r2SCAN meta-GGA gives Ag2AlGaSe4 in I-4 (-1.6% biaxial strain in the (001) plane) a volume of 24.5 Å³/atom. optB88-vdW predicts that orthorhombic Sc3Sb2Se in Immm has a volume of 24.0 Å³/atom. DFT (PBEsol) predicts that tetragonal Nb12MoW3 in I4/mmm (-1% biaxial strain in the (001) plane) has a volume of 16.7 Å³/atom. AM05 predicts that cubic K2ZrPoO6 in Fm-3m has a volume of 14.3 Å³/atom. PET-OMAD-S (machine-learned potential) gives aluminium nitride (AlN) a volume of 10.5 Å³/atom. Experimentally, AlN (P63mc) has a volume of 10.43 Å³/atom (diffraction). PET-OMat-S (machine-learned potential) predicts that Cu2GeSe2Te in Imm2 has a volume of 23.9 Å³/atom. r2SCAN meta-GGA gives Ba2Ni2Pd2Sb3 in I-4m2 a volume of 24.5 Å³/atom. DFT (PBEsol) gives Ca3SiO in Imma (+1% uniaxial strain along [010]) a volume of 20.5 Å³/atom. In experiments on unstrained Ca3SiO (Pnma), the volume is 20.98 Å³/atom (diffraction). r2SCAN+D3(BJ) gives HfZr3STe7 in P3m1 (+0.8% biaxial strain in the (0001) plane) a volume of 30.1 Å³/atom. r2SCAN meta-GGA gives KBaAs in P-62m a volume of 35.0 Å³/atom. r2SCAN+D3(BJ) gives monoclinic GaSb3S3Te3 in Pm (-1.5% uniaxial strain along [010]) a volume of 27.3 Å³/atom. DFT (PBEsol) gives orthorhombic Sc6CoZn5 in Immm a volume of 17.4 Å³/atom. r2SCAN+rVV10 gives orthorhombic C7H9N in Fdd2 (at 0.5 GPa) a volume of 8.5 Å³/atom. In experiments on C7H9N (Fdd2) at ambient pressure, the volume is 9.48 Å³/atom (120 K, diffraction). r2SCAN+D3(BJ) predicts that CSe2 in P42/mnm has a volume of 30.7 Å³/atom. PET-OMat-S (machine-learned potential) gives hexagonal molybdenum monophosphide (MoP) in P6_3/mmc (-1% biaxial strain in the (0001) plane) a volume of 14.4 Å³/atom. In experiments on unstrained MoP (P-6m2), the volume is 14.35 Å³/atom (diffraction). r2SCAN+D3(BJ) predicts that trigonal Sr2SI2 in P-3m1 has a volume of 37.1 Å³/atom. DFT-LDA predicts that Pb2CdBr6 in P-31m has a volume of 30.0 Å³/atom. DFT (PBEsol) predicts that monoclinic Ti3Si2GeN8 in Cm (at 10 GPa) has a volume of 9.6 Å³/atom. DFT (PBEsol) predicts that orthorhombic NbMoIr2Co4 in Amm2 has a volume of 12.5 Å³/atom. r2SCAN meta-GGA predicts that tetragonal LuYTl6 in P4/mmm has a volume of 26.2 Å³/atom. LAK gives palladium (Pd) a volume of 16.4 Å³/atom. In experiments on it, the volume is 14.71 Å³/atom (diffraction). HISS predicts that La2Rh4PtBi3 in P-4m2 has a volume of 21.7 Å³/atom. MACE-MPA-0 (machine-learned potential) predicts that tetragonal Sn3CoNi12 in P4/mmm has a volume of 12.4 Å³/atom. r2SCAN+D3(BJ) predicts that monoclinic Ni2CuSe6 in C2/m has a volume of 18.2 Å³/atom. HISS predicts that Fe3Rh4Si in I4/mmm has a volume of 13.0 Å³/atom. HSE06+D3 predicts that cubic krypton (Kr) in Fm-3m (at 2 GPa) has a volume of 38.0 Å³/atom. DFT (PBEsol) predicts that monoclinic Nb5Ag3 in C2/m has a volume of 17.3 Å³/atom. PET-MAD-S 1.6 (machine-learned potential) gives trigonal Zr4Nb5 in P-3m1 (remark: doubtful: it relaxed to a cell whose proportions differ from the given one's by over 8%) a volume of 20.3 Å³/atom. HSE06 hybrid DFT gives cubic calcium pyrotantalate (Ca2Ta2O7) in Fd-3m (-0.8% uniaxial strain along [111]) a volume of 12.9 Å³/atom. Experimentally, unstrained Ca2Ta2O7 (Fd-3m) has a volume of 12.67 Å³/atom (diffraction). HSE06+D3 gives triclinic Au2N4TeSe in P-1 (P-1 order with 67% unlike pairs) a volume of 26.1 Å³/atom. SCAN+rVV10 predicts that cubic NaBaTiBiO6 in F-43m (-0.5% biaxial strain in the (001) plane) has a volume of 13.1 Å³/atom. HSE06+D3(BJ) gives laitakarite (Bi4Se3) (-1% biaxial strain in the (10-10) plane) a volume of 28.4 Å³/atom. In experiments on unstrained Bi4Se3 (R-3m), the volume is 30.08 Å³/atom (diffraction).